First-principles data

crystal, symmetry, case, method, result, lab value
Mg2NiGaO6, R3, +0.5% biaxial strain in the (0001) plane, DFT-r2SCAN, "density of states within about 0.2 eV of the Fermi level 0.487 states/eV per atom; spin polarisation near the Fermi level -96.35 %; largest spin moment on one atom 0.170 μB; energy relative to the unstrained cell 0.364 meV/atom; mean in-plane stress, positive in tension 1.660 GPa", -
Fe3Sn, P63/mmc, +1% uniaxial strain along [1-100], DFT-HSE06, net moment 2.10 μB/atom, "Fe3Sn (P63/mmc): net moment = 1.7 μB/atom (at 2 K, by SQUID magnetometry, on a single crystal)"